Compound & Space group & System & experiment & Functional & Remark & Result \\
\hline
MgCu2-type LaAl₂ & - & - & C11 144 GPa & BLYP & - & shear modulus (isotropic average) 36.3 GPa; tensile modulus (isotropic) 90.0 GPa; effective isotropic Poisson ratio 0.239; elastic stiffness constant C11 116 GPa; elastic stiffness constant C12 28.3 GPa; elastic stiffness constant C13 28.3 GPa \\
In(OH)₃ & R3̄ & - & In(OH)3 (Im-3): band gap 5.17 eV & HSE06+D3 & - & theoretical direct gap Eg^dir 4.88 eV \\
SbAs & R3m & - & - & DFT (PBE) & - & formation energy per atom 0.0 eV atom⁻¹ \\
half-Heusler TiNiSb & - & - & - & HSE06+D3 & - & theoretical band-gap energy 0.0 eV \\
baghdadite (Ca₃ZrSi₂O₉) & - & - & volume 13.05 Å³/atom (diffraction) & r2SCANh & - & atomic volume 13 Å³/atom \\
Rb₅Li₆B₁₁O₂₂ & C2 & r2SCAN-optimized structure & - & QSGW & - & theoretical band-gap energy 9.5 eV \\
Ir3Ge7-type Mo₃Sb₇ & - & - & - & r2SCAN+rVV10 & - & net magnetic moment μ 0.0 μB/atom \\
Bi₂MnTe₄ & R3̄m & - & a = 4.331, c = 40.915 Å (powder X-ray diffraction refinement) & B3LYP & it relaxed far from the starting structure & unit-cell parameter a 4.427 Å; lattice parameter c 54.982 Å \\
TbVO4 & I41/amd & - & bulk modulus 122 GPa (zircon, powder, 300 K, high-pressure synchrotron XRD) & RPBE & - & bulk modulus B 113 GPa \\
auricupride (Cu₃Au) & - & - & C44 66.3 GPa (fcc, single crystal, ordered) & DFT (PBE) & - & elastic stiffness constant C33 178 GPa; elastic stiffness constant C44 65.2 GPa; elastic stiffness constant C66 65.2 GPa \\
farringtonite Mg₃(PO₄)₂ & P2₁/c & - & volume 10.99 Å³/atom (diffraction) & r2SCAN+rVV10 & - & atomic volume 12 Å³/atom \\
pyrite-type PtSb₂ & - & - & - & DFT (PBE) & - & bulk modulus B 105 GPa \\
WOCl4 & I4 & - & - & hybrid DFT (HSE06) & the highest polar mode's & long-wavelength transverse optical (TO) phonon frequency 892 cm^-1 \\
CsVO₃ & Pbcm & - & a = 5.393, b = 12.249, c = 5.786 Å (diffraction, on the paper's own axes) & PBE0 & it relaxed far from the starting structure & unit-cell parameter a 5.866 Å; b-axis lattice constant 13.211 Å; lattice parameter c 5.691 Å \\
Sr(OH)2 & Pnma & - & - & DFT (PBEsol) & - & theoretical band-gap energy 4.1 eV \\
rock-salt SrSe & Fm-3m & - & formation enthalpy -385.8 kJ/mol, or -1.999 eV/atom (298 K) & vdW-DF2 & - & formation energy per atom -2.2 eV atom⁻¹ \\
fluorite CaF₂ & - & - & bulk modulus 88 GPa (cubic, polycrystal, 293 K) & MS2 & - & bulk modulus B 86 GPa \\
C14 TiCr₂ & P6₃/mmc & - & - & r2SCAN0 & - & μ_spin(Ti) 1.34 μB; μ_spin(Cr) 3.57 μB \\
CsTa3O6(SeO3)2 & P-3m1 & on the r2SCAN structure & - & G0W0@r2SCAN & - & theoretical band-gap energy 4.7 eV \\
η-TiNi3 & P63/mmc & - & formation enthalpy -168.8 kJ/mol (298 K, direct synthesis calorimetry) & HSEsol & - & formation energy per atom -0.5 eV atom⁻¹ \\
chalcopyrite CdSnAs2 & I-42d & - & - & PBE0 & - & bulk modulus B 56 GPa \\
KCN & Pmmn & - & - & PBE0 & - & theoretical band-gap energy 7.8 eV \\
rutile SnO2 & P42/mnm & - & volume 11.91 Å³/atom (diffraction) & DFT (r2SCAN) & - & atomic volume 12 Å³/atom \\
α-P4S3 & Pnma & - & a = 10.456, b = 9.548, c = 13.625 Å (diffraction, on the paper's own axes) & HSEsol & - & unit-cell parameter a 10.397 Å; b-axis lattice constant 9.548 Å; lattice parameter c 14.433 Å \\
full-Heusler Ru₂TiGe & - & - & - & r2SCANh & - & theoretical direct gap Eg^dir 0.87 eV \\
FeCr2O4 & Fd-3m & - & FeCr2O4 (Fddd): band gap 2.5 eV (single crystal, 10 K, optical conductivity onset from reflectivity) & HSEsol & - & theoretical direct gap Eg^dir 2.98 eV \\
defect chalcopyrite CdGa₂S₄ & I4̄ & r2SCAN-optimized structure & smallest direct gap 3.25 eV (thiogallate, 300 K, forbidden transition, optical) & PBE0 & - & theoretical direct gap Eg^dir 3.97 eV \\
BiO(IO₃) & Pca2₁ & - & - & BLYP & - & formation energy per atom -0.7 eV atom⁻¹ \\
monoclinic ZrO2 & P21/c & - & smallest direct gap 5.3 eV (monoclinic, electron energy loss spectroscopy) & HSEsol & - & theoretical direct gap Eg^dir 5.28 eV \\
monoclinic CsH₂PO₄ & P2₁/m & - & - & DFT-LDA & - & bulk modulus B 32 GPa \\
ZrS₃ & P2₁/m & - & - & r2SCANh & the highest of several in any direction & longitudinal-optical (LO) phonon frequency at the Brillouin zone center 554 cm^-1 \\
Ti₅Ge₃ & P6₃/mcm & - & volume 16.06 Å³/atom (diffraction) & r2SCAN+D4 & - & atomic volume 16 Å³/atom \\